First-principles data

r2SCAN+D4 run on triclinic C10H6N2O4 (space group P-1), at a pressure of 3 GPa finished: average volume per atom = 8.6 Å³/atom; vs measured: C10H6N2O4 (P-1) at ambient pressure: volume = 10.78 Å³/atom (diffraction)
HSE06 run on B3AsSb2 (space group Cm) finished: electronic DOS in a window of about ±0.2 eV centered on the Fermi energy = 0.105 states/eV per atom
PET-OMAD-S (machine-learned potential) run on orthorhombic Sr4SSe3 (space group Cmmm) finished: average volume per atom = 28.9 Å³/atom
PBEsol+D3 run on β-tridymite SiO2 (space group P63/mmc), strained +0.75% in shear between [11-20] and [0001] finished: electron effective mass m* = 2.32 m_e; vs measured: SiO2 (amorphous): electron mass = 0.5 m_e (film, tunnelling effective mass, thermally grown thin oxide, Fowler-Nordheim tunnelling)
r2SCAN run on hexagonal Ni3Ir3Mo2 (space group P-6m2) finished: electronic DOS in a window of about ±0.2 eV centered on the Fermi energy = 0.807 states/eV per atom
LDA run on triclinic C3H6N8 (space group P-1), +1% isotropic strain within the (001) plane finished: calculated direct gap E_g,dir = 4.069 eV
rigid-ion Morse (force field) run on ZrGeO4 (space group Pmmm) finished: modulus of rigidity (Hill average) = 121.7 GPa, Young's modulus (Voigt–Reuss–Hill average) = 317.4 GPa, Poisson's ratio from the Hill-averaged bulk and shear moduli = 0.304, polycrystalline longitudinal sound velocity = 8.783 km s⁻¹, transverse sound velocity v_t of the polycrystalline aggregate = 4.659 km s⁻¹, Debye temperature derived from elastic moduli = 691.9 K
CHGNet 0.3.0 (machine-learned potential) run on cubic MnCaBa2O6 (space group Fm-3m) (remark: without LO-TO splitting) finished: highest optical phonon frequency at Γ = 558 cm^-1
PBEsol run on monoclinic CoU2S5 (space group C2/c), +1.5% isotropic strain within the (001) plane finished: average volume per atom = 17.8 Å³/atom
r2SCAN run on Ni3AuCu2Sn2 (space group Amm2) finished: formation energy per atom = -0.02 eV per atom
PBEsol run on Pt2NiAl3 (space group P4/mmm) finished: optical reflectivity at a wavelength of 589 nm = 44.77 %, optical constant n at 589 nm = 2.627, extinction coefficient at 589 nm = 2.423, optical constant n at 193 nm = 2.035, extinction coefficient at 193 nm = 1.867
LAK run on Ta4Nb7 (space group P-1) finished: electronic DOS in a window of about ±0.4 eV centered on the Fermi energy = 1.324 states/eV per atom
WC run on hexagonal SnAgY (space group P63mc), +1.2% isotropic strain within the (0001) plane finished: electronic DOS in a window of about ±0.2 eV centered on the Fermi energy = 0.174 states/eV per atom
PBEsol run on rhombohedral CoNbSi (space group R-3m) (remark: without LO-TO splitting) finished: highest optical phonon frequency at Γ = 351 cm^-1
HSE06 run on trigonal TaHf2S5Te (space group P3m1) finished: electronic DOS in a window of about ±0.2 eV centered on the Fermi energy = 0.251 states/eV per atom
HSE06 run on orthorhombic Ge4SPoTe2 (space group Fmm2), +2.4% isotropic strain within the (001) plane finished: average volume per atom = 27.8 Å³/atom